First-principles data

We ran PBE on Sr2NH (space group R-3m) and found that its volume per atom is 20.1 A^3/atom.
When Ga2AlP3 (space group Cm) (44% unlike-species pairs, Cm ordering) is calculated with PET-OMAD-S (machine-learned potential), the E_rel (reference: Cm ordering, 39% unlike pairs) is 0.198 meV/atom.
We ran r2SCAN on TaNbP2 (space group Imm2) (remark: without LO-TO splitting) and found that its highest-frequency Γ mode without LO–TO splitting is 400 1/cm.
We ran PBEsol on Mg2GeSiO6 (space group R3) and found that its volume per atom is 9.3 A^3/atom.
We ran PET-OMAD-S (machine-learned potential) on Sc2InN3 (space group Immm) and found that its volume per atom is 11.6 A^3/atom.
We ran PBEsol on GeSi2N4 (space group Pm) and found that its calculated Eg^dir is 3.697 eV.
When Al (space group Im-3m) (at 2 GPa) is calculated with BLYP, the calculated band gap is 0.00 eV. In the lab, Al (phase not stated) at ambient pressure shows a band gap of 0 eV (a metal, no gap).
When Na3AgH4O4 (space group Cm) (-2.25% uniaxial strain along [010]) is calculated with PBEsol (remark: doubtful), the directionally averaged hole effective mass (harmonic mean) is 2.551 m_0.
We ran PBE+U on SrV2F10 (space group C2) and found that its ΔHf is -3.34 eV/atom.
We ran PBE on RuO2 (space group Pa-3) and found that its electronic density of states near the Fermi level (within about 0.4 eV) is 0.498 states/eV per atom.
We ran HSE06@PBE on Hf3N4 (space group Fd-3m) and found that its calculated band gap is 2.06 eV. Measurements on Hf3N4 (I-43d) find a band gap of 1.8 eV (at an unstated temperature, by x-ray absorption and emission).
When EuErLuO4 (space group Pnma) is calculated with PBE+U, the ΔHf is -3.80 eV/atom.
When a sheet of Ta2Nb2OSe7 is calculated with PBEsol, the electronic density of states near the Fermi level (within about 0.2 eV) is 0.456 states/eV per atom.
When Cd4TeS3 (space group P-43m) (+2.4% axial strain in the [111] direction) is calculated with PBE, the calculated Eg^dir is 0.683 eV.
When a two-dimensional structure of ZrSe2 (uniaxially strained in-plane by +6%, normal to a shortest lattice vector) is calculated with PET-MAD-S 1.6+D3(BJ) (machine-learned potential), the softest optical mode frequency at q = 0 (negative if unstable) is 97.65 1/cm.
When SnSi (space group F-43m) is calculated with GFN1-xTB (tight binding), the volume per atom is 27.5 A^3/atom.
We ran HSE06 on a two-dimensional structure of ZnO and found that its ionization energy is 4.91 eV.
When CuGaTe2 (space group R3m) is calculated with PET-MAD-S 1.6 (machine-learned potential) (remark: doubtful: it includes the strain energy of another functional's geometry), the ΔHf is 0.01 eV/atom. In the lab, CuGaTe2 (I-42d) shows a formation enthalpy of -168.2 kJ/mol.
We ran LDA on SnMoSe4 (space group P3m1) (at 4 GPa) (remark: doubtful) and found that its electronic density of states near the Fermi level (within about 0.2 eV) is 0.272 states/eV per atom.
When MgSiN2 (space group R3m) is calculated with LDA, the ΔHf is -1.13 eV/atom.
When L12 Fe3Pt (space group Pm-3m) is calculated with PBEsol, the net magnetic moment μ is 1.98 Bohr magnetons per atom. Experiment gives Fe0.75Pt0.25 (alloy, Fm-3m) a saturation moment per atom of 2.2 μB (magnetization).
We ran r2SCAN on GeSi2C2Sn (space group Imm2) and found that its electronic density of states near the Fermi level (within about 0.2 eV) is 0.262 states/eV per atom.
When W3MoO12 (space group I4mm) (-1.6% axial strain in the [110] direction) is calculated with r2SCAN, the mean transverse strain ε_trans is 0.601 %.
We ran PBEsol on Li2TaNbO6 (space group R-3) (+1.6% biaxial (0001) strain at constant perpendicular cell length) and found that its CBM effective mass is 0.60 m_0.
We ran PBE on Cd4S3Se (space group Pmm2) (-0.8% biaxial strain in the (001) plane) and found that its total energy per atom referenced to zero strain is 0.501 meV/atom and its half-trace of the in-plane stress tensor (compression negative) is -0.377 GPa.
When Al2SeS (space group R3m) is calculated with PBE+D3(BJ), the CBM effective mass is 0.49 m_0.
When Nb3N5 (space group Cmcm) (+3.6% axial strain in the [100] direction) is calculated with CHGNet 0.3.0 (machine-learned potential), the total energy per atom referenced to zero strain is 8.520 meV/atom and the tension-positive uniaxial stress is 4.879 GPa.
When Cd5Sn (space group R32) is calculated with PBE, the softest optical mode frequency at q = 0 (negative if unstable) is 25.89 1/cm.
We ran PBE on TaNb2N3 (space group Amm2) (+2% uniaxial strain along [100], other dimensions held) and found that its calculated band gap is 0.00 eV.
We ran GFN1-xTB (tight binding) on CuPt-ordered In2PAs (remark: without LO-TO splitting) and found that its highest-frequency Γ mode without LO–TO splitting is 327 1/cm.
We ran PET-MAD-S 1.6+D3(BJ) (machine-learned potential) on InGa2Al2Sb5 (space group Cm) and found that its bulk modulus B is 50 GPa.
We ran LAK on WVO4 (space group I-4m2) (starting from the F222 structure) and found that its electronic density of states near the Fermi level (within about 0.2 eV) is 0.385 states/eV per atom, its spin polarisation near the Fermi level is 84.93 % and its largest single-site spin moment (m_max) is 2.130 μB.